First-principles data

We ran LDA on rutile VO2 [P42/mnm] (-3.6% strain along the [001] axis, no transverse cell relaxation) and found that its magnetic moment per atom is 0.00 μB per atom.

We ran LDA on siderite (FeCO3) [R-3c] and found that its magnetic moment per atom is 0.80 μB per atom.

We ran WC on FeCoPtNi [Pmmm] (P = 3 GPa) and found that its magnetic moment per atom is 1.37 μB per atom. In experiments on Fe0.25Co0.25Ni0.25Pt0.25 (alloy, Fm-3m) at ambient pressure, the saturation moment per atom is 1.464 μB (magnetization isotherm at 50 K).

We ran LDA on FeI2 [P-3m1] (-1.5% isotropic strain within the (0001) plane) and found that its magnetic moment per atom is 0.00 μB per atom.

We ran LAK on Bh CoPt [P-6m2] (on the lattice of CoAg) and found that its magnetic moment per atom is 1.13 μB per atom. As measured, unstrained CoPt (L1_0, P4/mmm) has a saturation moment per atom of 0.95 μB (sample only partially ordered, neutron diffraction).

When CsCl-type CoFe is calculated with PBE, the magnetic moment per atom is 2.18 μB per atom. In the lab, it shows a saturation moment per atom of 2.5 μB (0 K).

When MnCoNi4Al4 [P4mm] (+2% isotropic strain within the (001) plane) is calculated with PBE, the magnetic moment per atom is 0.46 μB per atom.

When SrNi6B4 [P-3m1] is calculated with PBE, the magnetic moment per atom is 0.00 μB per atom.

We ran optB88-vdW+U on VCuCl2F [C2/m] and found that its magnetic moment per atom is 0.00 μB per atom.

We ran PBE on LiCrMn3O8 [P-1] and found that its magnetic moment per atom is 0.00 μB per atom.

We ran PBE on MnFePtNi [Pmmm] (+2.4% uniaxial strain along [100], other dimensions held) and found that its magnetic moment per atom is 1.81 μB per atom.

When LuCoMnO4 [R3m] (-3% biaxial strain in the (0001) plane) is calculated with PBE, the magnetic moment per atom is 0.97 μB per atom.

When Mn2SeTe [P3m1] is calculated with r2SCAN+rVV10 (remark: not the ground state), the magnetic moment per atom is 2.50 μB per atom.

When hexagonal BaVSe3 (+2% isotropic strain within the (0001) plane) is calculated with PBE (remark: doubtful: the k-mesh, or the interpolation on it, may be too coarse), the magnetic moment per atom is 0.16 μB per atom.

We ran LDA on VNbO4 [Cmmm] and found that its magnetic moment per atom is 0.29 μB per atom.

We ran PBEsol on NdFeS3 [Pm-3m] and found that its magnetic moment per atom is 1.19 μB per atom.

When Ti6CoCu [P-6m2] is calculated with PBE, the magnetic moment per atom is 0.03 μB per atom.

We ran LDA on a two-dimensional (2D) nanosheet of HfVSe4 and found that its magnetic moment per atom is 0.18 μB per atom.

We ran PBE on Ni8Pb2Sb [P4/mmm] and found that its magnetic moment per atom is 0.00 μB per atom.

When Fe2Co3Ni3 [Pmmm] (+4.5% isotropic strain within the (001) plane) is calculated with LDA, the magnetic moment per atom is 1.51 μB per atom.

When La3Fe7Pt2 [R-3m] is calculated with PBE, the magnetic moment per atom is 0.00 μB per atom.

When Fe3O4 [Fd-3m] (at 8 GPa) is calculated with r2SCAN+rVV10, the magnetic moment per atom is 0.57 μB per atom. In the lab, Fe3O4 (inverse spinel, Fd-3m) at ambient pressure shows a saturation moment per atom of 0.586 μB (low temperature).

We ran PBEsol on Mn4AuZn3 [P4/mmm] and found that its magnetic moment per atom is 1.73 μB per atom.

When Mn2Pt3Ni3 [Pmmm] is calculated with PBE, the magnetic moment per atom is 1.15 μB per atom.